Simulation summary

| formula | space group | functional | mean atomic volume [A^3/atom] | lab value |
|---|---|---|---|---|
| Sr3WO6 | P21/c | r²SCAN | 14.8 | - |
| Cs₂Sb₄S₇ | C2/c | r2SCAN+rVV10 | 30.1 | - |
| ScRhH3 | Pm-3m | r²SCAN | 8.7 | - |
| MgZrPt₄ | F-43m | r²SCAN | 17.2 | - |
| AgCoF6 | P-1 | r²SCAN | 13.1 | - |
| NaNb3O8 | Pmmn | r²SCAN | 14.2 | volume = 14.05 Å³/atom (diffraction) |
| Zr3InH2 | Ama2 | r²SCAN | 16.1 | - |
| Cu₂BeGeSe₄ | I-4 | r²SCAN | 20.3 | - |
| Cu₂ZnSiSe₂S₂ | C2 | r2SCAN+rVV10 | 19.2 | - |
| Cu₂TeS₂ | C2/m | r2SCAN+rVV10 | 18.0 | - |
| B2 MnRh | - | r²SCAN | 13.9 | volume = 14.10 Å³/atom (diffraction) |
| PdPt4Sb2 | P4/mmm | r2SCAN+rVV10 | 17.5 | - |
| Ti6Ga2H | Fm-3m | r²SCAN | 14.5 | - |
| cesium hypophosphite | Pnma | r²SCAN | 18.5 | volume = 18.31 Å³/atom (298 K, diffraction) |
| BaIn₄Se₇ | Pc | r2SCAN+rVV10 | 30.5 | - |
| YPdAg₂ | I4/mmm | r²SCAN | 18.9 | - |